BaLaFe4O7 (I-4)
functional: DFT (r2SCAN)
maximum spin magnetic moment on a single atom: 3.714 μB

RbCuMnTe2 (No. 119), -2.4% uniaxial strain along [001]
functional: PBEsol+SOC
maximum spin magnetic moment on a single atom: 4.147 μB
largest orbital moment magnitude on any atom: 0.031 μB

La2NiPtO6 (No. 12), spins up-up-down
functional: DFT (PBEsol)
maximum spin magnetic moment on a single atom: 1.384 μB
relative energy E_rel (ferromagnetic start = 0): -6.980 meV per Ni atom

PbNi2Cl6 (No. 162)
functional: revTPSS
maximum spin magnetic moment on a single atom: 1.511 μB

FeIr9Cu2 (No. 123)
functional: DFT (PBEsol)
remark: doubtful
maximum spin magnetic moment on a single atom: 2.270 μB

GdYO4 (No. 12), C2/m order with 64% unlike pairs
functional: TASK
maximum spin magnetic moment on a single atom: 6.744 μB

C10H2CuF12O4 (No. 2), at 4 GPa
functional: optB86b-vdW
maximum spin magnetic moment on a single atom: 0.564 μB

MnS (P42/mnm), at 10 GPa
functional: r2SCANh
maximum spin magnetic moment on a single atom: 3.717 μB
measured: MnS (α, Fm-3m) at ambient pressure: ordered moment 5 μB (for Mn, low temperature, neutron diffraction)

OsHBr2Cl4 (No. 12)
functional: TASK
maximum spin magnetic moment on a single atom: 2.047 μB

C6H6Cl6FeO9Ru2 (No. 2), at 1.5 GPa
functional: r2SCAN+SOC
maximum spin magnetic moment on a single atom: 3.621 μB
largest orbital moment magnitude on any atom: 0.039 μB

MnZnF4 (P1)
functional: r2SCANh
remark: not the ground state
maximum spin magnetic moment on a single atom: 4.452 μB

NiAlCl6 (No. 12)
functional: hybrid DFT (HSE06)
maximum spin magnetic moment on a single atom: 0.962 μB

Cu2CoCrO4 (P-3m1), spins parallel
functional: hybrid DFT (HSE06)
maximum spin magnetic moment on a single atom: 2.871 μB

Na2CdMnCl6 (No. 146)
functional: hybrid DFT (HSE06)
maximum spin magnetic moment on a single atom: 4.560 μB

ZrV2O6 (Cm), spins parallel
functional: DFT-LDA
maximum spin magnetic moment on a single atom: 1.067 μB

KNiRhCl6 (No. 162)
functional: vdW-DF-cx
maximum spin magnetic moment on a single atom: 1.263 μB

CaLa2MnO6 (No. 148)
functional: AM05
maximum spin magnetic moment on a single atom: 2.690 μB

BaSrCo4O8 (No. 147), -3% uniaxial strain along [0001]
functional: DFT (r2SCAN)
maximum spin magnetic moment on a single atom: 2.561 μB

Mn3AuN (P-4m2)
functional: hybrid DFT (HSE06)
maximum spin magnetic moment on a single atom: 4.084 μB

Cr3Zn3O8 (No. 166), spins parallel
functional: MS1
maximum spin magnetic moment on a single atom: 2.634 μB

CuGeF6 (No. 2)
functional: WC
maximum spin magnetic moment on a single atom: 0.754 μB

NpCl3 (No. 176)
functional: DFT (r2SCAN)
maximum spin magnetic moment on a single atom: 3.961 μB

BaReF6 (R-3)
functional: DD-RSH-CAM
maximum spin magnetic moment on a single atom: 2.961 μB

Ca3Fe2O5F2 (I4/mmm)
functional: hybrid DFT (HSE06)
maximum spin magnetic moment on a single atom: 4.244 μB

MnPdSeS3 (Cm)
functional: hybrid DFT (HSE06)
maximum spin magnetic moment on a single atom: 3.546 μB

Sc3CoPt2 (No. 123), -1.5% biaxial strain in the (001) plane
functional: r2SCAN+SOC
remark: doubtful
maximum spin magnetic moment on a single atom: 1.376 μB

Mn3FePb2F12 (No. 5)
functional: hybrid DFT (HSE06)
maximum spin magnetic moment on a single atom: 4.467 μB

Li2MnCl4 (I-42m), spins up-up-down
functional: PBEsol+U
maximum spin magnetic moment on a single atom: 4.266 μB
E − E(FM start): -0.363 meV per Mn atom

RbAgRuCl6 (No. 149), on the lattice of KAgRuCl6
functional: DFT (r2SCAN)
maximum spin magnetic moment on a single atom: 1.317 μB

Fe2P2O7 (C2/m), -0.5% uniaxial strain along [010]
functional: hybrid DFT (HSE06)
maximum spin magnetic moment on a single atom: 3.725 μB
E_strain: 0.169 meV per atom
σ (uniaxial, tension positive): -0.651 GPa

ZrVS4 (No. 164)
functional: HISS
maximum spin magnetic moment on a single atom: 1.127 μB

LiNbO3-type TiMnO3
functional: LDA+U
maximum spin magnetic moment on a single atom: 4.086 μB
measured: ordered moment 3.9 μB (for Mn, at 2 K, by neutron diffraction)